Computed values

Task: estimate the r²SCAN result for Rh2AlB2 in I4/mmm.
Answer: resistivity from phonons at 300 K (in the basal plane) 28.58 μΩ cm, resistivity from phonons at 300 K (along c) 82.20 μΩ cm, electron-phonon coupling constant λ 0.721 and electrons' mean free path at 300 K 5.931 nm

Task: estimate the r²SCAN result for TiAg in Pmma.
Answer: density 7.542 g/cm³, mean distance to the nearest neighbour 2.862 Å, lattice constant a 4.663 Å, lattice constant b 2.894 Å, lattice constant c 5.082 Å and mean distance from the Ag site to its 12 nearest neighbours 2.894 Å

Q: What does r²SCAN give for Sr2Au2BiSb in P-4m2?
A: The volume is 29.5 Å³/atom.

Task: estimate the r²SCAN result for BiSbO3 in Pna2_1 (uniaxially strained by -3% along [100]).
Answer: volume 17.5 Å³/atom

Task: estimate the HSEsol result for Sn2AsI in R-3m.
Answer: calculated band gap 0.00 eV

Q: What does r²SCAN give for K2CaCdSb2 in P-4m2?
A: The calculated smallest direct gap is 1.104 eV.

Q: What does GGA-PBEsol give for In3AlP3Sb in Pmm2?
A: The volume is 26.1 Å³/atom.

Q: What does GGA-PBEsol give for Co5Al2In in I4/mmm?
A: The bulk modulus is 179 GPa.

Task: estimate the mTASK result for Ge2STe in Cm (-0.5% biaxial strain in the (001) plane).
Answer: calculated band gap 0.80 eV

Task: estimate the GGA-PBEsol result for B2 CoAl in Pm-3m ([001]–[110] shear strain: +3%) (remark: without LO-TO splitting).
Answer: highest zone-center phonon 365 cm-1

Task: estimate the HSE result for RuPd5GeSi2 in Amm2.
Answer: formation energy -0.68 eV/atom

Q: What does r²SCAN give for Fr3Cs3H2Br4 in C2/m?
A: The density is 4.281 g/cm³, the mean distance to the nearest neighbour is 3.495 Å, the lattice constant a is 26.28 Å, the lattice constant b is 5.007 Å, the lattice constant c is 8.675 Å and the β of the conventional cell is 109.3 °.

Q: What does EAM (force field) give for MgCu3 in I4/mmm?
A: The volume is 14.8 Å³/atom.

Task: estimate the r²SCAN result for ScInZnSe3 in Cmcm.
Answer: volume 24.8 Å³/atom

Q: What does r²SCAN give for Ba2Sb2O7 in Imma (at the lattice parameters of Sr2Sb2O7)?
A: The lowest optical phonon at the zone centre (negative if imaginary) is 54.23 cm⁻¹.

Task: estimate the PET-OMat-S (machine-learned potential) result for Ti4PtLi in P4/mmm (ε_biax = -2.4% in the (110) plane, all other strains zero) (remark: without LO-TO splitting).
Answer: highest zone-center phonon 415 cm-1

Q: What does MACE-MPA-0 (machine-learned potential) give for Nb3Cr in Immm?
A: The formation energy is 0.06 eV/atom.

Q: What does r²SCAN give for NbH in Cccm?
A: The density is 7.519 g/cm³, the mean distance to the nearest neighbour is 1.931 Å, the lattice constant a is 3.502 Å, the lattice constant b is 4.837 Å, the lattice constant c is 4.897 Å and the mean distance from the Nb site to its 4 nearest neighbours is 1.931 Å.
In experiments on NbH (phase not stated), the density is 7.6 g/cm³.

Task: estimate the r²SCAN result for HfZr2Ni in P4/mmm (on the lattice of HfZr2Pd) (remark: without LO-TO splitting).
Answer: highest zone-center phonon 171 cm-1

Q: What does GGA-PBEsol give for Ba2GaTaO6 in Fm-3m?
A: The Poisson's ratio (Hill average) is 0.274, the longitudinal speed of sound in a polycrystal is 6.035 km/s, the transverse speed of sound in a polycrystal is 3.370 km/s and the elastic Debye temperature is 475.5 K.

Task: estimate the HSE result for Sc4As3S in Cmmm.
Answer: volume 19.7 Å³/atom

Task: estimate the PET-OMAD-S (machine-learned potential) result for Ga3P2As in Imm2.
Answer: bulk modulus 72 GPa

Q: What does GGA-PBEsol give for CuScGeS4 in I-4?
A: The static dielectric constant is 10.5.

Q: What does optB88-vdW give for TaMo3Se7Te in P3m1 (at 4.5 GPa)?
A: The density of states within about 0.4 eV of the Fermi level is 0.248 states/eV per atom.

Q: What does HISS give for Cu2ZnGeTe4 in I-4?
A: The volume is 27.2 Å³/atom.

Task: estimate the GGA-PBEsol result for Y6InBiO2 in Fm-3m (+1% uniaxial strain along [110], other dimensions held).
Answer: density of states within about 0.2 eV of the Fermi level 0.898 states/eV per atom, energy relative to the unstrained cell 0.891 meV/atom and uniaxial stress, positive in tension 1.256 GPa

Q: What does PET-OMat-S (machine-learned potential) give for NbNiPd in I4mm?
A: The shear modulus (Hill average) is 49.27 GPa, the Young's modulus (Hill average) is 135.9 GPa and the Poisson's ratio (Hill average) is 0.379.

Task: estimate the HSE result for ZnO in P3m1 ((0001) biaxial strain, ε = -1.2%).
Answer: volume 11.8 Å³/atom
Experimentally, unstrained ZnO (P63mc) has a volume of 11.90 Å³/atom (298 K, diffraction).

Q: What does HSE give for Hg2Zn3STe4 in R3m?
A: The volume is 29.6 Å³/atom.

Task: estimate the r²SCAN result for Ti2NbAl2 in Amm2.
Answer: formation energy -0.27 eV/atom

Task: estimate the PET-OMat-S (machine-learned potential) result for Sc2SeTe in R-3m.
Answer: formation energy -1.37 eV/atom

Task: estimate the HSE result for Ba2YTaO6 in I4/m.
Answer: calculated smallest direct gap 5.121 eV
Experimentally, Ba2YTaO6 (Fm-3m) has a band gap of 4.6 eV (powder, diffuse reflectance).